DFT results

Task: estimate the r2SCAN result for VH (space group Cccm).
Answer: E$_f$ -0.28 eV atom⁻¹

Q: What does r2SCAN+rVV10 give for GaSrS$_3$ (space group Pbca, no. 61)?
A: The E$_f$ is -1.45 eV atom⁻¹.

Experimentally, Bi (R-3m) has a volume of 35.07 Å³/atom (78 K, diffraction).
Task: estimate the r2SCAN+rVV10 result for Bi (space group C2/m, no. 12).
Answer: volume 33.2 Å³/atom

Q: What does r2SCAN+rVV10 give for HfCrTe (space group P4/nmm, no. 129)?
A: The volume is 21.7 Å³/atom.